Computed values

Ti2Rh3Cu in #164 by PET-OMat-S (machine-learned potential) => average volume per atom 14 Å^3/atom
TiAl8 in #139 by EAM (force field) => average volume per atom 16 Å^3/atom
ordered YIn0.75Ga0.25Al2 in #139 by MACE-MPA-0 (machine-learned potential) => average volume per atom 21 Å^3/atom
EuRu2As2 in I4/mmm by PET-OMat-S (machine-learned potential) => average volume per atom 19 Å^3/atom
CsF2 in #139 by DFT (r2SCAN) => average volume per atom 21 Å^3/atom
Ca2Ir2Ni in #71 by DFT (LDA) => average volume per atom 19 Å^3/atom
SrCuBiS3 in #11 by MACE-MPA-0+D3(BJ) (machine-learned potential) => average volume per atom 23 Å^3/atom
ScCo2 in #194 by SevenNet-l3i5 (machine-learned potential) => average volume per atom 14 Å^3/atom [experiment: ScCo2 (Fd-3m): volume = 13.63 Å³/atom (diffraction)]